Computed values

| formula | space group | functional | result | experiment |
|---|---|---|---|---|
| Ni₃Ta₂Se₈ | No. 55 | DFT (r2SCAN) | lattice thermal conductivity along the a axis at room temperature from the Boltzmann transport equation with r2SCAN 3.80 W/(m K); κph(300 K) parallel to b from the Peierls–Boltzmann equation at the r²SCAN level 2.33 W/(m K); κL,c(300 K) from DFT (r2SCAN) + phonon BTE 19.03 W/(m K); phonon MFP at 50% of cumulative κL at room temperature from the Boltzmann transport equation with r2SCAN 84.5 nm; isotopically pure average lattice thermal conductivity at room temperature (r2SCAN, BTE) 8.60 W/(m K); τ_4ph⁻¹/τ_tot⁻¹ for heat-carrying modes (r2SCAN-BTE, T = 300 K) 4.2 % | - |
| MgMn2O4 | I41/amd | r²SCAN+U | volume per atom 10.9 Å^3/atom | volume 10.88 Å³/atom (diffraction) |